At the LDA level, the Si_N defect in hexagonal Zr₂N₂Se (space group P6₃/mmc) (1 in every 16 substituted) (remark: doubtful: it includes the strain energy of another functional's geometry) shows a ΔE_sub of 6.7 eV. At the HSE06 level, a (100) thin film of Pt₄Rh₄Ru (ca. 8 Å thick, in the ordered crystal's own setting) shows a calculated band gap of 0.0 eV. At the SevenNet-l3i5 (machine-learned potential) level, the Heᵢ× defect in orthorhombic W₁₄TaTi (space group Cmmm) (32-atom cell, μ_i = μ_i(pure element)) shows a formation enthalpy of 5.5 eV. According to v2-sregTM, monoclinic Ga₂Cu₆Ti₃Ta (space group Cm) has a magnetic moment of 0.3 μB/atom. At the B1WC level, rhombohedral Cu₃P₂O₈ (space group R3) (remark: not the ground state) shows a calculated HOMO-LUMO energy gap ΔE_HL of 2.581 eV and a maximum spin magnetic moment on a single atom of 0.709 Bohr magnetons. In experiments on Cu3P2O8 (P-1), the ordered moment is 0.68 μB (for Cu). According to HSE06, Tc substituting for Mn in a sheet of Mn2NiO8 (1 in 6) has a calculated width of the largest electronic gap close to E_F of 3.053 eV, a calculated HOMO-LUMO energy gap ΔE_HL of 3.053 eV, a cell spin magnetic moment of 6 Bohr magnetons and a maximum spin magnetic moment on a single atom of 1.726 Bohr magnetons. At the HSE06 level, V substituting for Sn in A15 Nb3Sn (space group Pm-3n) (1 in 8) shows an electronic density of states near the Fermi level (within about 0.4 eV) of 0.837 states/eV per atom. At the r²SCAN level, a neutral Rh vacancy in V6RhCo (space group Pm-3) (32-atom cell) shows an average outward breathing displacement of the defect's nearest neighbours of -0.020 angstrom and a maximum atomic displacement in the host lattice of 0.021 angstrom. According to r2SCAN-L, the (0 0 1) face of orthorhombic Rh₂Cr (space group Cmcm) (t_film = 10.5 Å) has an electronic density of states near the Fermi level (within about 0.2 eV) of 1.260 states/eV per atom. At the r²SCAN level, the (1 1 0) face of monoclinic Ta₂S₃ (space group P2₁/m) (t_film = 11.4 Å) shows an EA of 3.4 eV. At the HISS level, the (1 0 0) face of tetragonal ordered Sn₀.₅Ge₀.₅O₂ (space group I4₁md) (t_film = 9.8 Å) (remark: doubtful: it includes the strain energy of another functional's geometry) shows a surface energy γ of 1.2 J m⁻². According to r²SCAN, the (11-20) surface of HgZn4Te5 (space group R3m) (8.7 Å film) has an EA of 3.6 eV. At the r2SCAN+SOC level, hexagonal Sn₃Ti₅ (space group P6₃/mcm) shows an electronic density of states near the Fermi level (within about 0.4 eV) of 0.832 states/eV per atom. According to r²SCAN, the (1 1 0) face of cubic InCuRhZr (space group F4̄3m) (t_film = 11.3 Å) has an average nearest-neighbor distance ⟨d_NN⟩ of 2.711 angstrom, a film thickness t from the outermost nuclear positions of 9.331 angstrom and a minimum atomic pair distance r_min of 2.622 angstrom. At the HSE06 level, the Vac_Ag× defect in monoclinic AgBa₂B₂O₆ (space group C2/m) (66 atoms per supercell) shows an electronic density of states near the Fermi level (within about 0.4 eV) of 0.089 states/eV per atom. According to r²SCAN, the (0 1 0) face of monoclinic InBi₂O₄F (space group C2/m) (t_film = 6.8 Å) has an EA of 3.7 eV. At the HSE06 level, the (101̄0) face of hexagonal TaAs (tantalum arsenide) (space group P6₃/mmc) (t_film = 11.6 Å) (remark: doubtful: it includes the strain energy of another functional's geometry) shows a surface energy γ of 1.7 J m⁻². At the rVV10 level, triclinic Bi₄Sb₂S₂Te₇ (space group P1) shows a lattice parameter a of 4.357 angstrom, a b lattice parameter of 11.33 angstrom and a c of 11.57 angstrom. At the rev-vdW-DF2 level, monoclinic Al₃In₃Se₂Te₄ (space group Cm) shows a ΔE_f of -0.4 eV per atom. According to r2SCAN+SOC, Mo2C (space group P-31m) has an electronic density of states near the Fermi level (within about 0.2 eV) of 0.622 states/eV per atom. According to r2SCAN+SOC, the Vac_Tl× defect in cubic Tl₂AgPdCl₆ (space group Fm3̄m) (40 atoms per supercell) has an electronic density of states near the Fermi level (within about 0.4 eV) of 0.243 states/eV per atom. At the PET-OMat-S (machine-learned potential) level, tetragonal Ir₂FeW (space group I4/mmm) shows a min. optical phonon freq. at Γ (imag. as negative) of 123.1 cm-1. At the PET-OMAD-S (machine-learned potential) level, the Ge_C defect (site 2 of 2) in monoclinic Al₃Ti₂Hf₄C₃ (space group C2/c) (1 in every 6 substituted) shows a ΔE_sub of 3.0 eV. At the HSE06 level, LaAuSi (space group P63/mmc) shows a ΔE_f of -0.9 eV per atom.